Simulation summary

Y4In3BN8 (P3m1, No. 156), pressurized to 10 GPa / r2SCAN / calculated minimum direct band gap 0.781 eV
2H-copper aluminum oxide, under uniaxial strain of +0.8% in the [11-20] direction / DD-r2SCANH / calculated minimum direct band gap 4.291 eV
wurtzite indium phosphide, -0.8% biaxial strain parallel to (10-10) / HSE06 / calculated minimum direct band gap 1.519 eV / ΔE vs. the undeformed cell 1.407 meV per atom / mean biaxial stress (tension positive) -1.075 GPa [expt.: InP (P63mc): band gap = 1.42 eV (nanostructure, 300 K, photoluminescence)]
TiSHCl (R3m, No. 160), (0001) in-plane biaxial strain of +1.6%, no out-of-plane cell relaxation / HSE06+D3 / calculated minimum direct band gap 2.227 eV / hole effective mass mh* harmonically averaged over directions 0.979 m0 / ΔE vs. the undeformed cell 4.957 meV per atom / mean biaxial stress (tension positive) 3.718 GPa
InKSe2 (I-42d, No. 122) / r2SCAN / calculated minimum direct band gap 1.862 eV [expt.: InKSe2 (C2/c): optical gap = 2.71 eV (at an unstated temperature, from a Tauc plot of absorption, on a film)]
cubic potassium niobate, under uniaxial strain of +2% in the [001] direction / PBEsol / calculated minimum direct band gap 2.109 eV
C16H6S6 (C2/c, No. 15), pressurized to 0.5 GPa / HSE06+D3(BJ) / calculated minimum direct band gap 2.376 eV / hole effective mass mh* harmonically averaged over directions 1.181 m0
ordered BaMg2Si1.5Ge0.5O7 (Pm, No. 6) / HSE06 / calculated minimum direct band gap 5.987 eV